Computed values

crystal, symmetry, theory, calculated bandgap energy [eV], experiment
KB3C, Pnma, r2SCAN meta-GGA, 1.2, -
MgTi₆Al, P-6m2, r2SCAN meta-GGA, 0.0, -
LiPO2F2, C2/m, r2SCAN meta-GGA, 6.5, -
BaSrI4, P2/m, HSEsol, 4.5, -
Sr₅P₄, Cmce, HSE06 hybrid DFT, 1.5, -
TlMgAlF₆, F-43m, r2SCAN meta-GGA, 5.6, -
CaLa₂MgAl₂, C2/m, r2SCAN meta-GGA, 0.0, -
BaSi₂O₅, P-3, HSE06 hybrid DFT, 6.3, -
Cr₃Fe₅Ge₃, P3m1, DFT (PBE), 0.0, -
Ag3PS4, R3, r²SCANh, 2.1, "Ag3PS4 (Pmn21): band gap = 2.43 eV (powder, diffuse reflectance)"
Gd₃Fe₂Co₉Ni₄, P6/mmm, r2SCAN meta-GGA, 0.0, -
SrEuCo₄As₄, Cmmm, HSE06 hybrid DFT, 0.0, -
BaNb₂O₆, Pbam, HSE06 hybrid DFT, 4.1, "BaNb2O6 (C2221): band gap = 3.77 eV (powder, diffuse reflectance)"
Bi₄Te₃Se₃, P-3m1, HSE06 hybrid DFT, 0.8, -
Li6Zr2O7, C2/c, HSE06 hybrid DFT, 5.7, -
LuAuSe₂, Pnma, HSE06 hybrid DFT, 2.5, -